First-principles data

| formula | symmetry | system | method | volume [Å³/atom] | measured |
|---|---|---|---|---|---|
| alpha-Sn | - | at 3 GPa | GFN1-xTB (tight binding) | 32.9 | Sn (Fd-3m) at ambient pressure: volume = 34.19 Å³/atom (diffraction) |
| Cr1 Ni1 O8 Sm3 | P-1 | - | PBE+U | 13.1 | - |
| Ge1 Pd1 Pt1 | Pm | +1.6% biaxial strain in the (010) plane | GGA-PBE | 15.7 | - |
| As3 S1 Se2 | P-3m1 | at 15 GPa | PET-OMat-S (machine-learned potential) | 17.7 | - |
| NbCoCu | Imma | - | SevenNet-0 (machine-learned potential) | 13.2 | - |
| Sr2HfTiO6 | Pmm2 | +1.5% biaxial strain in the (010) plane | GGA-PBEsol | 13.2 | - |
| Al3 Bi1 O6 | R3 | - | SevenNet-0 (machine-learned potential) | 10.2 | - |
| TiSiCSn | Pmm2 | - | vdW-DF-cx | 17.4 | - |
| GaAl2 | P-3m1 | - | GGA-PBE | 17.1 | - |
| fluorite-type ZrH2 | - | - | GGA-PBEsol | 9.0 | ZrH2 (I4/mmm): volume = 9.13 Å³/atom (diffraction) |
| Pb5 S1 Se4 | Immm | +2.4% uniaxial strain along [001] | GGA-PBE | 29.7 | - |
| Al3 Ga1 N4 | P3m1 | at 3 GPa | CHGNet 0.3.0 (machine-learned potential) | 10.7 | - |
| Ge1 Ni1 Pd1 | P3m1 | -0.8% biaxial strain in the (0001) plane | MACE-MPA-0 (machine-learned potential) | 14.3 | - |
| Bi1 C2 Nb1 | P6_3mc | at 1 GPa | DFT-LDA | 18.1 | - |
| wurtzite CdSe | P63mc | +2.4% biaxial strain in the (0001) plane | r2SCAN meta-GGA | 29.7 | unstrained CdSe (P63mc): volume = 28.05 Å³/atom (diffraction) |
| C3 Si5 | P3m1 | - | PET-OMAD-S (machine-learned potential) | 11.6 | - |